First-principles data

In experiments on La2NiO4 (P42/ncm), the ordered moment is 1.7 μB (for Ni, roughly). PBEsol+SOC gives La2NiO4 [I4/mmm] a largest local spin magnetic moment μ<sub>spin</sub> of 1.191 μB and a maximum on-site orbital magnetic moment (absolute value) of 0.079 μB.

PBEsol predicts that Rb2VF4 [I4/mmm] (spins 120° spiral) has a largest local spin magnetic moment μ<sub>spin</sub> of 2.623 μB and an energy relative to the ferromagnetically initialized solution of -39.94 meV per V atom.

PBEsol+SOC predicts that MgMnSe2 [P-4m2] (+2% biaxial strain in the (001) plane) has a largest local spin magnetic moment μ<sub>spin</sub> of 4.281 μB and a maximum on-site orbital magnetic moment (absolute value) of 0.013 μB.

rSCAN gives Sr<sub>2</sub>RuAlO<sub>6</sub> [No. 225] (remark: not the ground state) a largest local spin magnetic moment μ<sub>spin</sub> of 1.975 μB.

MGGAC gives FeMnO<sub>3</sub> [No. 11] (under 8 GPa) a largest local spin magnetic moment μ<sub>spin</sub> of 3.828 μB.

HSE06 gives Ca3CoO [Pm-3m] (spins parallel) a largest local spin magnetic moment μ<sub>spin</sub> of 1.925 μB.

LDA+U predicts that Pu<sub>2</sub>SOCl<sub>2</sub> [No. 115] has a largest local spin magnetic moment μ<sub>spin</sub> of 4.633 μB.

PBEsol+U predicts that Nd<sub>2</sub>MnO<sub>4</sub> [No. 139] has a largest local spin magnetic moment μ<sub>spin</sub> of 3.047 μB.

HSE06 gives Ca2OsBiO6 [R-3] a largest local spin magnetic moment μ<sub>spin</sub> of 2.245 μB and a median photon energy of the optical transitions of 6.694 eV.

HSE06 gives OsS<sub>2</sub>Br<sub>12</sub> [No. 12] (under 0.5 GPa) a largest local spin magnetic moment μ<sub>spin</sub> of 1.387 μB.

As measured, BiFeO3 (R3c) has an ordered moment of 3.8 μB (for Fe, approximate). HSE06 predicts that bismuth ferrite [No. 167] has a largest local spin magnetic moment μ<sub>spin</sub> of 4.249 μB.

HSE06 predicts that ferrous pyrophosphate [No. 12] (uniaxial [010] strain of +0.5%) has a largest local spin magnetic moment μ<sub>spin</sub> of 3.727 μB, an energy difference ΔE with respect to the unstrained lattice of 0.061 meV per atom and a uniaxial stress (tension positive) of 0.620 GPa.

WC+U predicts that MgVO<sub>2</sub> [No. 12] has a largest local spin magnetic moment μ<sub>spin</sub> of 2.360 μB.

HSE06 predicts that Ca3V2O7 [I4/mmm] (on the lattice of Sr3V2O7) has a largest local spin magnetic moment μ<sub>spin</sub> of 1.075 μB.

LDA predicts that CrAl [No. 227] (-1.5% isotropic strain within the (110) plane) has a largest local spin magnetic moment μ<sub>spin</sub> of 0.000 μB, an energy difference ΔE with respect to the unstrained lattice of 4.448 meV per atom and a direction-averaged in-plane stress σ<sub>ip</sub> (positive for tension) of -4.144 GPa.

PBEsol gives AcCuTeO6 [P312] a largest local spin magnetic moment μ<sub>spin</sub> of 0.882 μB.

HISS predicts that Hg2MnPN4 [Fmm2] has a largest local spin magnetic moment μ<sub>spin</sub> of 3.631 μB.

WC predicts that nickel metaborate [No. 15] (udud magnetic order) has a largest local spin magnetic moment μ<sub>spin</sub> of 1.574 μB and a ΔE with respect to the FM-start solution of -0.628 meV per Ni atom.

WC gives CrPt2In [P4/mmm] (+2.4% biaxial strain in the (001) plane) a largest local spin magnetic moment μ<sub>spin</sub> of 3.806 μB.

HSE06 predicts that Sc<sub>5</sub>MnPd<sub>4</sub> [No. 123] (FM state) (remark: doubtful) has a largest local spin magnetic moment μ<sub>spin</sub> of 3.925 μB.

r2SCAN gives In<sub>2</sub>PbFeCl<sub>6</sub> [No. 148] (uniaxial [11-20] strain of -0.8%) a largest local spin magnetic moment μ<sub>spin</sub> of 3.453 μB.

optB86b-vdW predicts that Mg<sub>2</sub>NiGaO<sub>6</sub> [No. 146] (keeping the Mg<sub>2</sub>PtGaO<sub>6</sub> lattice) has a largest local spin magnetic moment μ<sub>spin</sub> of 0.214 μB.

In experiments on K2ReCl6 (Fm-3m), the ordered moment is 2.6 μB (for Re, 4.2 K). MS2 gives antifluorite potassium hexachlororhenate [No. 225] (remark: not the ground state) a largest local spin magnetic moment μ<sub>spin</sub> of 2.243 μB.

Experiment gives MnGa2Se4 (I-4) an ordered moment of 4.8 μB (for Mn, neutron powder diffraction at 4.2 and 3 K). PBEsol+U gives defect chalcopyrite manganese gallium selenide (FM configuration) a largest local spin magnetic moment μ<sub>spin</sub> of 4.347 μB.

HSE06 predicts that Cs<sub>2</sub>LiCrH<sub>6</sub> [No. 164] has a largest local spin magnetic moment μ<sub>spin</sub> of 2.989 μB.

r2SCAN predicts that CaOsF<sub>6</sub> [No. 166] has a largest local spin magnetic moment μ<sub>spin</sub> of 1.194 μB.

LDA predicts that Cr<sub>2</sub>AgS<sub>4</sub> [No. 227] (up-up-down-down magnetic structure) has a largest local spin magnetic moment μ<sub>spin</sub> of 2.271 μB and an E − E(FM start) of 95.23 meV per Cr atom.

AM05+U predicts that Cu2NiSnO4 [P2/m] (spins parallel) has a largest local spin magnetic moment μ<sub>spin</sub> of 1.765 μB.

r2SCAN gives MnZr3O4F6 [Fm-3m] a largest local spin magnetic moment μ<sub>spin</sub> of 4.660 μB.

HSE03 predicts that Mg<sub>6</sub>OsS<sub>6</sub>O<sub>2</sub> [No. 139] (remark: doubtful: differences from other cells or methods may come from unequal k-meshes, smearings or other settings) has a largest local spin magnetic moment μ<sub>spin</sub> of 1.162 μB.

PBEsol predicts that CsTmS<sub>2</sub> [No. 166] (+2% (0001) biaxial strain, out-of-plane dimension fixed) has a largest local spin magnetic moment μ<sub>spin</sub> of 1.635 μB and a direction-averaged in-plane stress σ<sub>ip</sub> (positive for tension) of 1.837 GPa.

r²SCAN+rVV10 predicts that alpha-titanium trichloride has a largest local spin magnetic moment μ<sub>spin</sub> of 0.865 μB.